Simulation summary

Experimentally, C (R-3m) at ambient pressure has a volume of 8.74 Å³/atom (diffraction). At the GFN1-xTB (tight binding) level, rhombohedral graphite (C) (R-3m, rhombohedral) (at a pressure of 1 GPa) shows an atomic volume of 8.2 Å3/atom.